{"formula": "Pd₄AgGaP", "sg": "P4/mmm, #123", "xc": "PBEsol", "elastic stiffness coefficient c33 [GPa]": 258.1, "elastic stiffness coefficient c44 [GPa]": 49.63, "Poisson's ratio from the Hill-averaged bulk and shear moduli": 0.357, "speed of sound (longitudinal, polycrystalline) [km/s]": 4.949, "vt (polycrystal) [km/s]": 2.336, "Debye characteristic temperature from elastic data [K]": 318.5}
{"formula": "ScTiCu4Al2", "sg": "P4/mmm", "xc": "optB88-vdW", "volume per atom [Å³/atom]": 14.2}
{"formula": "AuBiF₄", "sg": "I4₁/amd, #141", "xc": "PBEsol", "mean clamped-ion dielectric constant": 4.107, "mean long-wavelength refractive index": 2.027, "ne − no": 0.009}
{"formula": "Nb₂GeC MAX phase", "xc": "HSE03", "lowest Γ-point phonon frequency excluding acoustic modes (imaginary reported as negative) [cm-1]": 105.1}
{"formula": "AlSiCN", "sg": "P3m1, #156", "case": "-0.8% strain applied along the [112̄0] axis", "xc": "r2SCAN", "volume per atom [Å³/atom]": 10.3}
{"formula": "Mg2Bi2AsP", "sg": "C2", "xc": "TPSS", "volume per atom [Å³/atom]": 26.8}
{"formula": "Pt₄AuCu", "sg": "P4/mmm, #123", "xc": "HSE12s", "density of states N(E) averaged over approximately EF ± 0.2 eV [states/eV per atom]": 0.733}
{"formula": "rhombohedral LaAlO₃", "sg": "R3̄c, #167", "xc": "vdW-DF3-opt2", "volume per atom [Å³/atom]": 11.0, "lab value": "volume = 11.05 Å³/atom (diffraction)"}
{"formula": "TiNiGa", "sg": "P-62m", "case": "+1% biaxial strain in the (10-10) plane, other dimensions held", "xc": "MACE-MPA-0 (machine-learned potential)", "lowest Γ-point phonon frequency excluding acoustic modes (imaginary reported as negative) [cm-1]": 111.9}
{"formula": "ordered BaTe₀.₂₅S₀.₇₅", "sg": "Pm3̄m, #221", "xc": "LDA", "remark": "doubtful: it includes the strain energy of another functional's geometry", "enthalpy of mixing ΔH_mix from the Fm3̄m end members BaTe and BaS [meV atom⁻¹]": 74.49}
{"formula": "MnP", "sg": "Cmcm, #63", "xc": "r2SCAN+rVV10", "density of states N(E) averaged over approximately EF ± 0.2 eV [states/eV per atom]": 0.658, "average vF [10⁵ m/s]": 2.104}
{"formula": "PdAgZnIn", "sg": "F-43m", "xc": "PET-OMAD-S (machine-learned potential)", "formation energy [eV/atom]": -0.27}